Simulation summary

Task: estimate the r2SCAN+rVV10 result for alpha-SnO (#129).
Answer: D(E) averaged from about 0.4 eV below to about 0.4 eV above E_F 0.026 states/eV per atom

Task: estimate the GGA-PBE result for a neutral vacancy on the Pb sublattice in B1 PbS (32-atom cell, S-rich).
Answer: defect formation enthalpy ΔH_f 1.4 eV

Q: What does DFT-LDA give for a nanosheet of TlGaSeTe (#160) (2 layers) (remark: doubtful)?
A: The work function is 4.7 eV.

Task: estimate the GGA-PBE result for the rocksalt NbC (001) surface (#225) (9.0 Å film).
Answer: work function 3.6 eV
When NbC (Fm-3m) is measured, the work function is 3.8 eV.

Task: estimate the GGA-PBE result for Na substituting for Ca in CaGe2 (#164) (1 in 9).
Answer: lattice parameter a 4.078 angstrom, lattice constant c 4.969 angstrom, average bond length at the dopant site (6 nearest neighbors) 3.067 angstrom and relative change in volume per atom 0.331 %

Q: What does GGA-PBEsol give for the MgZnO2 (100) surface (#65) (15.5 Å film)?
A: The work function is 6.0 eV.

Q: What does GGA-PBE give for MnCo3 (#47)?
A: The D(E) averaged from about 0.2 eV below to about 0.2 eV above E_F is 1.558 states/eV per atom, the mean carrier speed at the Fermi energy is 1.991 10⁵ m/s, the DOS spin polarization near E_F is 0.44 %, the VRH shear modulus G is 112.3 GPa, the modulus of elasticity (Hill average) is 279.1 GPa and the maximum local spin moment is 1.480 μ_B.
In experiments on Co0.75Mn0.25 (alloy, Fm-3m), the ordered moment is 0.6 μB (for Co, average moment).

Q: What does CHGNet 0.3.0+D3(BJ) (machine-learned potential) give for a nanosheet of WMoSe4 (#12) (2 layers)?
A: The cleaving energy is 0.5 J/m^2.

Task: estimate the GGA-PBEsol result for a (010) slab of Cd2SnO4 (about 10 Å thick, with Ge for the outermost Cd).
Answer: E_vac − E_VBM 6.0 eV

Q: What does GGA-PBEsol give for the (010) surface of MgPbS2 (Pmmn) (14.2 Å film)?
A: The γ_surf is 0.2 J/m^2.

Task: estimate the GGA-PBEsol result for a neutral Ti vacancy (site 1 of 2) in Zr2Ti3N5 (R-3m) (40-atom cell).
Answer: D(E) averaged from about 0.4 eV below to about 0.4 eV above E_F 0.347 states/eV per atom

Q: What does mBJ give for Hg substituting for Sc in ScIn3N4 (#221) (1 in 4)?
A: The total spin magnetic moment of the cell is 1 μ_B and the maximum local spin moment is 0.126 μ_B.

Task: estimate the GGA-PBEsol result for LiAgBi2O6 (#146).
Answer: computed E_gap 0.0 eV

Q: What does SevenNet-l3i5 (machine-learned potential) give for O substituting for N (site 1 of 3) in Al2NP (#156) (1 in 9)?
A: The ΔE_sub is -2.2 eV.

Q: What does r²SCAN give for Pd2SiGe (#26) (remark: doubtful: it includes the strain energy of another functional's geometry)?
A: The heat of formation is -0.5 eV/atom.

Q: What does PBE+D3 give for the (100) surface of Al2PAs (P-4m2) (9.9 Å film) (remark: doubtful: it includes the strain energy of another functional's geometry)?
A: The γ_surf is 1.0 J/m^2.

Q: What does GGA-PBE give for the Cu3Au-type Pt3Ni (111) surface (6.7 Å film) (remark: not the ground state)?
A: The D(E) averaged from about 0.2 eV below to about 0.2 eV above E_F is 1.835 states/eV per atom, the DOS spin polarization near E_F is -50.23 % and the maximum local spin moment is 0.945 μ_B.

Task: estimate the BLYP result for TaNbO5 (#10).
Answer: computed max. energy gap near E_F 1.933 eV and computed E_LUMO − E_HOMO 1.933 eV

Q: What does GGA-PBEsol give for AlN (remark: doubtful: it includes the strain energy of another functional's geometry)?
A: The heat of formation is -1.4 eV/atom.
In the lab, it shows a formation enthalpy of -76.1 kcal/mol (298 K, dissociation pressure).

Q: What does GGA-PBE give for the 4H-Ag (0001) surface (16.5 Å film)?
A: The D(E) averaged from about 0.2 eV below to about 0.2 eV above E_F is 0.284 states/eV per atom.

Q: What does PET-MAD-S 1.6+D3(BJ) (machine-learned potential) give for In2SeS (R3m)?
A: The bulk modulus B_0 is 31 GPa.

Task: estimate the r2SCAN+rVV10 result for the (10-10) surface of wurtzite MgO (P63mc) (14.3 Å film).
Answer: electron affinity (EA) 2.3 eV
When MgO (Fm-3m) is measured, the electron affinity is 0.85 eV.

Q: What does SevenNet-0 (machine-learned potential) give for a neutral vacancy on the O sublattice (site 1 of 3) in Al2O3 (#160) (35-atom cell, O-rich)?
A: The defect formation enthalpy ΔH_f is 5.9 eV.

Task: estimate the GGA-PBE result for the NiZnInSb (11-20) surface (#156) (8.5 Å film).
Answer: D(E) averaged from about 0.2 eV below to about 0.2 eV above E_F 0.632 states/eV per atom

Task: estimate the revPBE result for a neutral vacancy on the Si sublattice (site 3 of 3) in ZrSi5C6 (#146) (24-atom cell).
Answer: maximum local spin moment 0.314 μ_B

Q: What does HSE06@PBE give for a (110) slab of AlAs (about 12 Å thick, with Sb for the outermost As)?
A: The E_vac − E_VBM is 5.1 eV.

Q: What does GFN1-xTB (tight binding) give for Mo3ReS8 (#25) (remark: doubtful: it relaxed to a cell whose proportions differ from the given one's by over 8%)?
A: The bulk modulus B_0 is 52 GPa.

Task: estimate the PET-OMAD-S (machine-learned potential) result for PtSn4-type IrSn4.
Answer: heat of formation -0.2 eV/atom

Q: What does GGA-PBEsol give for neutral interstitial Li in GeC3 (#115) (32-atom cell, C-rich)?
A: The defect formation enthalpy ΔH_f is 3.5 eV.

Q: What does GGA-PBEsol give for a neutral vacancy on the Si sublattice in Heusler MnNi2Si (32-atom cell)?
A: The D(E) averaged from about 0.4 eV below to about 0.4 eV above E_F is 0.689 states/eV per atom, the DOS spin polarization near E_F is -23.70 %, the total spin magnetic moment of the cell is 30.8 μ_B and the maximum local spin moment is 3.278 μ_B.

Q: What does PET-OMat-S (machine-learned potential) give for Cu2As (P4/nmm)?
A: The mean atomic volume is 14 Å^3/atom.
Measurements on it find a volume of 14.21 Å³/atom (diffraction).

Task: estimate the revPBE result for P substituting for Si (site 3 of 3) in Si3C (#44) (1 in 24) (remark: doubtful: it includes the strain energy of another functional's geometry).
Answer: ΔE_sub 1.0 eV